Within DFT-HSE06, B1 NaF is found to have a bulk modulus of 50 GPa. In experiments on it, the bulk modulus is 48 GPa (rocksalt, adiabatic).
scheelite-type BaWO4 (I41/a) was studied in PET-OMAD, Reuss's bound at 300 K, on a structure that the potential relaxed and DFT didn't, where its bulk modulus equals 55 GPa. Experiment gives it a bulk modulus of 57 GPa (scheelite, powder x-ray diffraction under pressure).